Calculated properties

Compound & Symmetry & Case & Theory & Remark & Highest phonon wavenumber at q = 0 (without LO–TO splitting) [cm^-1] & measured \\
\hline
Sn$_4$Rh$_4$CaSr & Cmmm & +3% [001] uniaxial strain, lateral dimensions fixed & DFT (PBEsol) & without LO-TO splitting & 223 & - \\
SnZnAg$_2$S$_3$Se & P1 & - & DFT (PBEsol) & without LO-TO splitting & 327 & - \\
Al4BAs3Sb2 & Cm & on the lattice of Ga4BAs3Sb2 & DFT (PBEsol) & without LO-TO splitting & 585 & - \\
Sc$_4$AsP$_2$Te & Cmmm & - & HISS & without LO-TO splitting & 314 & - \\
sphalerite ZnSe & - & +3% [001] uniaxial strain & DFT (PBEsol) & without LO-TO splitting & 208 & unstrained ZnSe (zinc blende, F-43m): highest zone-centre phonon = 205 cm⁻¹ (powder, 300 K, Raman scattering) \\
SrAsH & P2$_1$/m & ε$_{biax}$ = +0.8% in the (010) plane & DFT (PBEsol) & without LO-TO splitting & 1870 & - \\
Pb3Zn2Se5 & R3m & -1% biaxial strain in the (0001) plane & r2SCAN+rVV10 & without LO-TO splitting & 241 & - \\
PbGe$_4$C & P3m1 & cell parameters taken from SnGe$_4$C & r2SCAN meta-GGA & without LO-TO splitting & 615 & - \\
Bi$_2$Au$_3$K$_2$Cs & R-3m & - & r2SCAN meta-GGA & without LO-TO splitting & 158 & - \\
SrCaMn4Ge4 & Cmmm & - & PET-OMat-S (machine-learned potential) & without LO-TO splitting & 274 & - \\
In2Al5As4Bi3 & R3m & on the lattice of In2Al5As4Sb3 & r2SCAN meta-GGA & without LO-TO splitting & 379 & - \\
Ag5Sn & R32 & +2.4% biaxial strain in the (10-10) plane & r2SCAN meta-GGA & without LO-TO splitting & 139 & - \\